Calculated properties

trigonal La₂Y₂Al₂O₉ (lanthanum yttrium aluminum oxide) (No. 156)
functional: mBJ
conduction-band effective mass: 1.05 m_0

YLuTa2O8 (C2), +2.4% biaxial strain in the (001) plane, other dimensions held
functional: PBE
remark: doubtful
conduction-band effective mass: 1.53 m_0

Hf2ZrTiO8 (C222), +0.5% biaxial strain in the (001) plane
functional: PBE
conduction-band effective mass: 0.90 m_0

perovskite TiHgO₃ (No. 167)
functional: PBEsol
conduction-band effective mass: 0.42 m_0

orthorhombic In₂Ga₂AlP₅ (indium gallium aluminum phosphide) (No. 21)
functional: PBEsol
remark: doubtful: it relaxed to a cell whose proportions differ from the given one's by over 8%
conduction-band effective mass: 0.13 m_0

Zn2InGaO5 (P63/mmc), +4.5% biaxial strain in the (0001) plane, other dimensions held
functional: PBE
conduction-band effective mass: 0.15 m_0
measured: unstrained Zn2InGaO5 (P63/mmc): electron mass = 0.2 m_e (Seebeck coefficient against carrier density)

rhombohedral Al₂Ga₂BP₅ (No. 160), uniaxially strained by -3% along [112̄0]
functional: PBE
conduction-band effective mass: 0.24 m_0

monoclinic GeHf₃O₈ (No. 10)
functional: optB88-vdW
conduction-band effective mass: 0.56 m_0

triclinic LiBiV₄O₁₂ (lithium bismuth vanadium oxide) (No. 2), at p = 10 GPa
functional: LDA+U
conduction-band effective mass: 1.30 m_0

OsSe2 (Pnnm)
functional: PBEsol
conduction-band effective mass: 0.31 m_0

trigonal YGaAlN₃ (yttrium gallium aluminum nitride) (No. 156)
functional: PBEsol
conduction-band effective mass: 0.20 m_0

orthorhombic CdMg₃Sn₂O₈ (cadmium magnesium tin oxide) (No. 44), +2.25% shear deformation between [010] and [100]
functional: PBE
conduction-band effective mass: 0.26 m_0

monoclinic Al₂TaVO₈ (aluminum tantalum vanadium oxide) (No. 3)
functional: r2SCAN
conduction-band effective mass: 3.23 m_0

rhombohedral ordered Bi₂S₁.₅Te₁.₅ (No. 160), uniaxially strained by -1% along [11̄00]
functional: LDA
remark: doubtful: the gap is so narrow that the bands may be inverted
conduction-band effective mass: 0.26 m_0

cubic ordered Sn₀.₂₅Si₀.₇₅C (No. 215), +0.5% biaxial strain parallel to (111)
functional: GFN1-xTB (tight binding)
conduction-band effective mass: 0.52 m_0

cubic BaPbTi₂O₆ (barium lead titanium oxide) (No. 225)
functional: PBEsol
remark: doubtful
conduction-band effective mass: 0.61 m_0

LaLuAl2O6 (R32), -2.4% biaxial strain in the (0001) plane
functional: r2SCAN
conduction-band effective mass: 1.26 m_0

orthorhombic Th₂CeO₆ (thorium cerium oxide) (No. 71), uniaxially strained by +0.8% along [001]
functional: PBEsol
remark: doubtful
conduction-band effective mass: 9.04 m_0

orthorhombic Sn₂GeSiO₈ (No. 47), +1% biaxial strain parallel to (100)
functional: r2SCAN
conduction-band effective mass: 0.25 m_0

tetragonal ordered Cd₀.₂Zn₀.₈Se (No. 119), +2.4% biaxial strain parallel to (001)
functional: LDA
conduction-band effective mass: 0.07 m_0

rhombohedral ordered Ge₀.₁Si₀.₉ (No. 160)
functional: PBEsol
remark: doubtful: the k-points may have missed a band edge, or a crossing of bands
conduction-band effective mass: 0.27 m_0

orthorhombic Ta₂O₅ (tantalum oxide) (No. 55), -1.2% biaxial strain parallel to (010)
functional: LDA
conduction-band effective mass: 0.66 m_0

rhombohedral TlGeI₃ (No. 160)
functional: mBJ
conduction-band effective mass: 0.34 m_0

monoclinic GaAlPAs (No. 8)
functional: PBEsol
remark: doubtful
conduction-band effective mass: 0.33 m_0

MgGeN2 (R3m)
functional: PBE
remark: doubtful: the gap is so narrow that the bands may be inverted
conduction-band effective mass: 0.12 m_0

trigonal In₂GaP₃ (indium gallium phosphide) (No. 156), +1.5% [0001] uniaxial strain, lateral dimensions fixed
functional: PBEsol
conduction-band effective mass: 0.05 m_0

hexagonal Ga₃PAs₂ (No. 186), +0.8% biaxial strain parallel to (101̄0)
functional: PBE
conduction-band effective mass: 0.03 m_0

tetragonal ordered W₀.₇₅Mo₀.₂₅O₃ (No. 107), +2.4% biaxial strain parallel to (001)
functional: PW91
remark: doubtful: the gap is so narrow that the bands may be inverted
conduction-band effective mass: 0.22 m_0

Sb₂AsPSe₈, 2D slab
functional: r2SCAN
conduction-band effective mass: 0.22 m_0

InGaO3 (I4/mcm), at 5 GPa
functional: PBEsol
conduction-band effective mass: 0.15 m_0

monoclinic ZrSiO₄ (No. 8)
functional: PBEsol
conduction-band effective mass: 0.67 m_0

trigonal AlSbO₄ (No. 152)
functional: LDA
conduction-band effective mass: 0.47 m_0